Simulation summary

When Al2CuSe3Br (space group No. 8) (at the lattice parameters of CuAl2Se3I) is calculated with hybrid DFT (HSE06), the calculated direct gap E_g,dir is 2.361 eV.
When In4Sb3P (space group No. 8) (at the lattice parameters of In4As3P) is calculated with hybrid DFT (HSE06), the calculated direct gap E_g,dir is 0.777 eV.
We ran GW (G0W0 from HSE06) on SnMgBr6 (space group No. 148) (+3% isotropic strain within the (0001) plane) and found that its calculated direct gap E_g,dir is 3.153 eV.
We ran DFT-PBEsol on RaTe (space group No. 225) and found that its calculated direct gap E_g,dir is 1.917 eV.
We ran DFT (r2SCAN) on GaIn4PAs4 (space group No. 44) (uniaxial strain ε = -1.6% along [010]) and found that its calculated direct gap E_g,dir is 0.286 eV.
When open-framework Si (Si24) (space group No. 63) (-1% isotropic strain within the (010) plane) is calculated with DFT-PBEsol, the calculated direct gap E_g,dir is 0.466 eV. In the lab, unstrained Si (Cmcm) shows a smallest direct gap of 1.51 eV (single crystal, optical absorption).
We ran EV93 on AuScGe (space group No. 216) (uniaxial strain ε = -0.8% along [111]) and found that its calculated direct gap E_g,dir is 1.001 eV.
When VAg2PO6 (space group No. 12) (+2% isotropic strain within the (010) plane) is calculated with DFT-PBEsol, the calculated direct gap E_g,dir is 1.581 eV.
When GaNaCs2I4 (space group No. 10) is calculated with HSE03, the calculated direct gap E_g,dir is 3.752 eV.
When In3GaAs3Sb (space group No. 8) is calculated with hybrid DFT (HSE06), the calculated direct gap E_g,dir is 0.387 eV and the hole eff. mass (directional harmonic avg.) is 0.064 m₀.
We ran DFT (r2SCAN) on Cd3MgS4 (space group No. 215) (-0.8% isotropic strain within the (001) plane) and found that its calculated direct gap E_g,dir is 2.108 eV.
When fluorite ZrO2 is calculated with hybrid DFT (HSE06), the calculated direct gap E_g,dir is 5.423 eV. In the lab, ZrO2 (monoclinic, P21/c) shows a smallest direct gap of 5.3 eV (electron energy loss spectroscopy).
We ran DSH on In2Zn2CdO6 (space group No. 160) (-3% isotropic strain within the (11-20) plane) and found that its calculated direct gap E_g,dir is 3.092 eV.
We ran DFT-PBEsol on CdSnGeZnS4 (space group No. 6) and found that its calculated direct gap E_g,dir is 0.741 eV.
When ZnGa2GeN4 (space group I-42m) (+4.5% biaxial strain in the (001) plane) is calculated with HSE03, the calculated direct gap E_g,dir is 2.323 eV. As measured, unstrained ZnGa2GeN4 (alloy, P63mc) has a band gap of 3.02 eV.
When Al5BN6 (space group No. 157) (uniaxial strain ∥ [0001]: +3%, transverse dimensions constant) is calculated with DD-RSH-CAM, the calculated direct gap E_g,dir is 6.484 eV.